DFT results

crystal; space group; case; theory; remark; result; expt.
tetragonal perovskite barium metatitanate; -; -2% biaxial strain parallel to (001); GW (G₀W₀@PBE); -; calculated minimum direct band gap 4.089 eV; unstrained BaTiO3 (tetragonal, P4mm): smallest direct gap 3.13 eV (single crystal, 298 K, from k^2 extrapolation, optical absorption edge)
SnGe3Si2N8; Pm; +1.2% biaxial strain in the (001) plane; mBJ; -; calculated minimum direct band gap 3.516 eV; -
YAlO3; R-3; -; SevenNet-0 (machine-learned potential); -; lowest zone-center optical phonon frequency (negative if imaginary) 168.0 cm^-1; -
Sn2TeSSe2; -; sheet, -0.75% biaxial strain in its plane; PW91; doubtful; vacuum work function 5.05 eV; -
MgZnO2; Cm; -1% biaxial strain in the (010) plane; LDA; -; calculated minimum direct band gap 1.808 eV; MgZnO2 (alloy, P63mc): band gap 4.5 eV (film)
rock salt barium monoselenide; -; external pressure of 2 GPa; AM05; -; cell volume per atom 34.2 Å^3/atom; BaSe (Fm-3m) at ambient pressure: volume 35.94 Å³/atom (diffraction)
Zr3HfSe8; No. 15; -; MACE-MPA-0+D3(BJ) (machine-learned potential); -; heat of formation -1.20 eV per atom; -
InSc6YN8; No. 12; ε_[001] = +2.4%, uniaxial; PBE; -; "direction-averaged hole mass m_h (harmonic mean) 0.400 m0; E(ε) − E(0) 5.399 meV per atom; σ_uniaxial (tensile > 0) 5.826 GPa"; -